DFT results

Within RPA@r2SCAN, monoclinic WCo2 in C2/m is found to have a ΔEf of 0.16 eV atom⁻¹.
Within r2SCAN meta-GGA, rhombohedral La2CdPtO6 in R-3 (uniaxial ε_[1-100] = +2.4%, ε⊥ = 0) is found to have a strain energy Es of 4.953 meV/atom and a uniaxial stress (tension positive) of 5.099 GPa.
trigonal trizinc diarsenide in P-3m1 was studied in r2SCAN meta-GGA, where its atomic volume equals 18.3 Å³/atom. In experiments on Zn3As2 (Pn-3m), the volume is 19.61 Å³/atom (diffraction).
tetragonal NdSb2O4Cl in P4/mmm was studied in MACE-MPA-0 (machine-learned potential), where its bulk modulus B equals 77 GPa.
Within MACE-MPA-0 (machine-learned potential), CaGeAs2 in I-42d (remark: without LO-TO splitting) is found to have a highest phonon wavenumber at q = 0 (without LO–TO splitting) of 266 cm^-1.
triclinic BaAg2TiTeS2Se in P1 was studied in MS1, where its atomic volume equals 28.1 Å³/atom.
Within r2SCAN meta-GGA, Sr2RuMnO6 in I4/m (remark: not the ground state; doubtful: the run may have ended in a false, metastable or unconverged electronic or spin state) is found to have a net spin moment of 0.32 μ_B/atom.
monoclinic strontium indium oxide in C2/m (keeping the SrBi2O4 lattice) was studied in r2SCAN+D3(BJ), where its direction-averaged hole mass mh (harmonic mean) equals 2.197 m0.